DFT results

With DFT-PBEsol, we obtain for neutral v_Y (site 1 of 3) in Y3GaAlN5 [Cm, no. 8] (30-atom cell) (remark: doubtful: the moment doesn't fit the electron count, so bands are partly filled on this k-mesh) a net spin moment of the cell of 1.603 μB and a largest spin moment on one atom of 0.153 μB.
Calculations on a (0 0 1)-oriented pyrite-type PdAs2 surface (9.1 Å film) with DFT-r2SCAN (remark: doubtful: it includes the strain energy of another functional's geometry) yield a surface energy of 0.9 J/m².
With r²SCAN+D4, we obtain for neutral Cl_i in BiTeCl [P63mc, no. 186] (under +1.6% of biaxial strain in the (0001) plane (on the ordered crystal's own axes), 24-atom cell) (remark: doubtful: the moment doesn't fit the electron count, so bands are partly filled on this k-mesh) a calculated widest gap near the Fermi level of 0.857 eV and a calculated gap between filled and empty levels of 0.000 eV. In experiments on BiTeCl (P63mc), the band gap is 0.77 eV (an absorption edge that doping may raise slightly, at 5 K, by infrared transmission, on thin flakes).
With DFT-PBE, we obtain for the (010) surface of GeHfO4 [P21/m] (7.8 Å film) an ionization potential of 7.1 eV.
With DFT-PBE, we obtain for a (10-10)-oriented 4H-SiC surface (5.4 Å film, hydrogen-capped) a surface energy relative to the bulk and H2 molecules of -0.080 J/m².
Calculations on a nanosheet of SnCuO2 [P4mm, no. 99] (1 layer) with SevenNet-0 (machine-learned potential) (remark: doubtful: it includes the strain energy of another functional's geometry) yield an energy of formation of -0.9 eV per atom.
With DFT-PBE, we obtain for a (0 0 1)-oriented wolframite-type MnWO4 surface (5.0 Å film) (remark: doubtful: it includes the strain energy of another functional's geometry) a surface energy of 0.7 J/m².
With PBE+D3(BJ), we obtain for Y_Hf (site 2 of 3) in Hf3ZrS7Se [P1, no. 1] (1 in 6) a substitution energy of 0.3 eV.